| Formula | Symmetry | System | Theory | Remark | Result | measured |
|---|---|---|---|---|---|---|
| calcium pyrotantalate | #5 | - | BLYP | - | cell volume per atom 13.6 Å3/atom | Ca2Ta2O7 (Fd-3m): volume 12.67 Å³/atom (diffraction) |
| rutile osmium dioxide | - | - | vdW-DF2 | - | cell volume per atom 11.6 Å3/atom | volume 10.75 Å³/atom (diffraction) |
| BaEr2CuO5 | Pnma | - | revPBE+D3 | - | optical permittivity ε_opt 6.35 | - |
| La3CuO2S3 | #62 | - | rVV10 | - | calculated VBM–CBM gap 1.00 eV | - |
| GaNb4S8 | F-43m | - | vdW-DF-cx | - | cell volume per atom 18.9 Å3/atom | volume 19.15 Å³/atom (50 K, diffraction) |
| titanium(IV) chloride | #14 | - | r2SCAN+rVV10 | - | energy of cohesion 3.92 eV atom⁻¹ | - |
| catangasite (CTGS) | - | - | r2SCANh | - | cell length a 8.091 Å; unit-cell parameter c 4.970 Å | a = 8.11, c = 4.983 Å (single crystal, single-crystal X-ray diffraction) |
| kieserite-type FeSO4·H2O | - | - | AM05 | in its own antiferromagnetic order | magnetization M 0.00 Bohr magnetons per atom | - |
| ε-iron monosilicide | #198 | - | vdW-DF-cx | - | magnetization M 0.00 Bohr magnetons per atom | FeSi (phase not stated): saturation moment per atom 0.1 μB (5 K, disordered alloy, per Fe atom, magnetisation measurements) |
| Fe2MnSi | #225 | - | r2SCAN+D4 | - | cell length a 5.554 Å | a = 5.669 Å (X-ray diffraction) |
| tetragonal diiron boride | - | - | r2SCAN | - | heat of formation -0.25 eV atom⁻¹ | formation enthalpy -17 kcal/mol (298 K) |
| CePt2 | Fd-3m | - | BEEF-vdW | - | heat of formation -1.03 eV atom⁻¹ | - |
| manganese tetraboride | #14 | - | SCAN | - | cell volume per atom 7.1 Å3/atom | MnB4 (C2/m): volume 7.33 Å³/atom (diffraction) |
| BaLa2In2Se7 | #55 | on the r2SCAN+rVV10 structure | DD-RSH-CAM with spin-orbit coupling | - | calculated VBM–CBM gap 1.68 eV | - |
| ZrIrSn | #190 | - | BLYP | - | heat of formation -0.66 eV atom⁻¹ | - |
| lanthanum copper oxysulfide | #129 | - | r2SCAN | - | heat of formation -2.28 eV atom⁻¹ | - |
| dolomite calcium magnesium carbonate | - | - | BLYP | - | bulk modulus 84 GPa | bulk modulus 94.9 GPa (dolomite) |
| frohbergite (iron ditelluride) | - | - | r2SCAN-L | - | heat of formation -0.14 eV atom⁻¹ | formation enthalpy -17.3 kcal/mol (ε, 298 K) |
| orthorhombic barium bromide | #62 | - | HSEsol | - | calculated E_g (direct) 5.28 eV | - |
| Li2WO3(TeO3) | P21/c | on the r2SCAN structure | QSGW | - | calculated E_g (direct) 6.71 eV | - |
| bertrandite Be4Si2O7(OH)2 | - | - | BLYP | - | heat of formation -2.60 eV atom⁻¹ | - |
| cadmium oxide | #225 | - | r2SCAN | - | transverse sound velocity v_t 2.55 km s⁻¹ | - |
| ScSI | #59 | on the r2SCAN+rVV10 structure | r2SCANh | - | calculated E_g (direct) 2.70 eV | - |
| CoF2 | P42/mnm | - | r2SCAN | - | cell length a 4.667 Å; unit-cell parameter c 3.189 Å | a = 4.7, c = 3.18 Å (rutile) |